DFT results

* InNi2Ti2 [P4/mbm]: r2SCAN energy of formation -0.4 eV/atom
* In2NiSn [P-3m1]: r2SCAN volume 22 Å³/atom
* ruthenium tetraphosphide [P4_12_12]: r2SCAN+rVV10 energy of formation -0.5 eV/atom
* LiO3Pu [P6_3/mmc]: r2SCAN volume 11 Å³/atom
* Cs3NiO6 [P-1]: r2SCAN+U energy of formation -1.1 eV/atom
* Co2O6Sr3 [C2/c]: r2SCAN+U largest atomic moment 2.76 μB, magnetisation 0.00 T, lead of parallel spins over the best other order -132 meV per magnetic atom; vs expt.: Co2O6Sr3 (R-3c): saturation moment per atom 0.4091 μB (powder, in a saturating field, SQUID magnetometry)
* GdRu2Si2 [I4/mmm]: r2SCAN volume 17 Å³/atom
* CLaRe [P4_2/mmc]: PBE density 9.61 g/cm³, cohesive energy 6.45 eV/atom, states at Fermi level 0.99 per eV per atom
* CsSnF3 [R3m]: r2SCAN+rVV10 energy of formation -2.7 eV/atom
* dicobalt boride [I4/mcm]: PBE largest atomic moment 1.08 μB, magnetisation 0.92 T, size of the spin polarisation at Fermi level 47 %, lead of parallel spins over the best other order 14 meV per magnetic atom; vs expt.: ordered moment 0.8 μB (tetragonal CuAl2-type, for Co), saturation moment per atom 0.507 μB (printed per 3d atom)
* BeI3Y3 [P-31m]: r2SCAN calculated band gap 0.0 eV
* I-copper tungsten selenide: HSE06 calculated least direct gap 2.28 eV
* NbTe4Ti [P3m1]: r2SCAN+rVV10 density 6.44 g/cm³, energy above competing phases 9 meV/atom, cohesive energy 4.30 eV/atom, states at Fermi level 0.37 per eV per atom
* (POCl3)(Cl2) [P21/m]: r2SCAN+D4 volume 29 Å³/atom
* CsNbO6U [P2_1/c]: r2SCAN energy of formation -3.0 eV/atom
* Ba3Zr3O6N2 [C2/m]: r2SCAN+rVV10 net moment 0.0 μB/atom